Computed values

| formula | space group | system | functional | remark | result | experimental value |
|---|---|---|---|---|---|---|
| TiNbSi$_4$ | F222, No. 22 | point defect $\mathrm{Mn_{Ti}}$, 1/6 substitution | DFT-PBEsol | - | near-Fermi-level density of states (DOS, window half-width ≈ 0.4 eV) 0.343 states/eV per atom; near-E$_F$ spin polarization 1.69 %; total spin magnetic moment of the cell 1.503 Bohr magnetons; largest local spin magnetic moment μ$_{spin}$ 1.222 Bohr magnetons | - |
| HfTiSi2 | Pmc21 | (010) surface, 5.1 Å film | vdW-DF-cx | doubtful: it includes the strain energy of another functional's geometry | specific surface energy 2.75 J/m^2 | - |
| CoAgCu$_2$ | P-6m2, No. 187 | (11-20) surface plane, 5.2 Å thick | DFT (r2SCAN) | - | WF 4.29 eV | - |
| NaCrSe2 | R-3m | - | MACE-MPA-0 (machine-learned potential) | - | atomic volume 21.3 A^3/atom | volume = 20.34 Å³/atom (4 K, diffraction) |
| manganese disulphide | P-1, No. 2 | two-dimensional crystal, 1-layer slab | PBE+D3(BJ) | - | cleavage energy E$_{cl}$ 0.44 J/m^2 | - |
| WSiC2 | P63mc | Al substituting for Si, 1 in 8 | DFT (r2SCAN) | - | near-Fermi-level density of states (DOS, window half-width ≈ 0.4 eV) 0.360 states/eV per atom | - |
| monoclinic LuNbS6 | Pm | 2D form, layer number N = 1 | vdW-DF-cx | doubtful: it includes the strain energy of another functional's geometry | ΔE$_f$ -1.16 eV atom⁻¹ | - |
| TiMoN2 | P-6m2 | (11-20) surface, 8.5 Å film | DFT-PBE | - | WF 3.64 eV | - |